With DFT-HSE06, we obtain for Pt2Ni3Al5 (space group C2/m) a calculated bandgap energy of 0.00 eV. With DFT-r2SCAN, we obtain for cobalt titanate (space group Pnma) a hole effective mass (harmonic mean over directions) of 4.700 m₀ and a maximum local spin moment of 2.649 μ_B. In experiments on CoTiO3 (R-3), the ordered moment is 3.08 μB (for Co, at 1.5 K, by neutron diffraction, on a powder). With rVV10, we obtain for ScLuH₂ClI₃ (space group P3m1) (remark: doubtful) an effective mass of electrons of 1.06 m₀. Calculations on PSb₂Te₄ (space group R3̄m) with DFT (LDA) yield a formation enthalpy of 0.04 eV atom⁻¹. With PET-OMat-S (machine-learned potential), we obtain for GaNiTi₄N₂ (space group P6̄m2) (uniaxial ε_[11̄00] = -1.5%, ε_⊥ = 0) an energy relative to the unstrained structure of 2.670 meV/atom and a uniaxial stress (tension positive) of -4.495 GPa. With PBEsol+DMFT, we obtain for MoWTi₂Se₈ (space group Cm) a calculated bandgap energy of 0.00 eV. Calculations on NiRuPt₂Si₄ (space group Pm) with DFT-r2SCAN yield an atomic volume of 14.0 A^3/atom. Calculations on Ga₄Co₃Pt (space group R3) (in the PtPd₃Ga₄ lattice) with PBEsol+DMFT yield a maximum long-time d-shell magnetic moment in the paramagnetic phase of 0.612 μ_B, a largest instantaneous d-electron local moment of 1.519 μ_B and a QP mass enhancement of 2.044. With rev-vdW-DF2+SOC, we obtain for manganese disulfide (space group P3̄m1) a near-Fermi-level density of states (DOS, window half-width ≈ 0.2 eV) of 0.504 states/eV per atom, a maximum local spin moment of 2.732 μ_B and a magnitude of the largest atomic orbital magnetic moment of 0.001 μ_B. Experimentally, MnS2 (pyrite, Pa-3) has an ordered moment of 5 μB (for Mn). With DFT (LDA), we obtain for SnNa₂MgTe₄ (space group I4̄) an atomic volume of 34.1 A^3/atom. With r2SCAN+D3(BJ), we obtain for 4H-tin disulfide (space group P6₃mc) (at p = 8 GPa) an atomic volume of 19.8 A^3/atom. With DFT-PBEsol, we obtain for ZnPb₂HgSeTe₃ (space group Pmm2) a calculated smallest direct gap of 0.237 eV. With DFT-PBEsol, we obtain for HfVRuNi (space group P4mm) a formation enthalpy of -0.32 eV atom⁻¹. With DFT-PBEsol, we obtain for HfCrRuAl (space group F-43m) (+2.4% biaxial strain in the (111) plane, other dimensions held) a maximum local spin moment of 2.820 μ_B, an energy relative to the unstrained structure of 21.65 meV/atom and a direction-averaged in-plane stress σ_ip (positive for tension) of 9.210 GPa. With DFT (LDA), we obtain for carbon diselenide (space group Cmce) (at p = 3 GPa) a calculated bandgap energy of 1.17 eV. With SCAN, we obtain for In₃PAsSb (space group Pm) (uniaxial ε_[100] = -3.6%, ε_⊥ = 0) a photon energy at which the absorption coefficient reaches 10 μm⁻¹ of 1.694 eV, a reflectivity at 589 nm of 38.92 %, an index of refraction n for 589 nm light of 4.009, an index of refraction n for 193 nm light of 1.051 and an Im(ñ) at 193 nm of 2.382. With PET-OMat-S (machine-learned potential), we obtain for V3Mo2 (space group R-3m) a lowest zone-center optical phonon frequency (negative if imaginary) of 195.3 1/cm. With rMS-RPBEl, we obtain for inverse Heusler CoFe₂Ge a near-Fermi-level density of states (DOS, window half-width ≈ 0.2 eV) of 0.418 states/eV per atom, an average Fermi velocity of 4.112 10⁵ m/s, a spin polarisation near the Fermi level of 38.48 % and a maximum local spin moment of 2.703 μ_B. Calculations on Sn₂Cu₃Pd₄ (space group C2/m) ((100) biaxial strain, ε_∥ = +2%, ε_⊥ = 0) with BLYP yield a calculated bandgap energy of 0.00 eV. Calculations on Li3PSe4 (space group Pmn21) (-2.4% biaxial strain in the (010) plane, other dimensions held) with DFT-r2SCAN yield a calculated smallest direct gap of 2.308 eV. With DFT-r2SCAN, we obtain for IrAlO4 (space group I41md) (at 10 GPa) an atomic volume of 9.5 A^3/atom. With PET-OMat-S (machine-learned potential), we obtain for TlAlAg₂S₄ (space group I4̄) a c44 of 22.25 GPa, a Poisson's ratio (Voigt–Reuss–Hill average) of 0.363, a v_L (polycrystal) of 3.882 km s⁻¹, a transverse elastic wave velocity in the polycrystal of 1.802 km s⁻¹ and a Θ_D (elastic) of 209.6 K. Calculations on L21 AlCo₂Nb (ε_[001] = -1.5%, uniaxial) with DFT-PBEsol yield a total magnetic moment per atom of 0.50 μ_B/atom. Experimentally, unstrained AlCo2Nb (Fm-3m) has a saturation moment per atom of 0.338 μB (at 4.2 or 5 K). With DFT-PBEsol, we obtain for Ti4MoSi3 (space group Cmmm) (at 8 GPa) a near-Fermi-level density of states (DOS, window half-width ≈ 0.2 eV) of 0.854 states/eV per atom.